Simulation summary

With r2SCAN meta-GGA, we obtain for ThRhSn [P6̄2m, No. 189] a volume of 23 Å³ per atom. Calculations on Tl₅GaCl₈ [F4̄3m, No. 216] with r2SCAN+rVV10 yield a volume of 35 Å³ per atom. With r2SCAN meta-GGA, we obtain for Ta₄NbMn [P4/mmm, No. 123] a volume of 17 Å³ per atom. With r2SCAN+rVV10, we obtain for C₂H₈CdCl₂N₄S₂ [Pmn2₁, No. 31] a volume of 12 Å³ per atom. In the lab, it shows a volume of 13.00 Å³/atom (293 K, diffraction).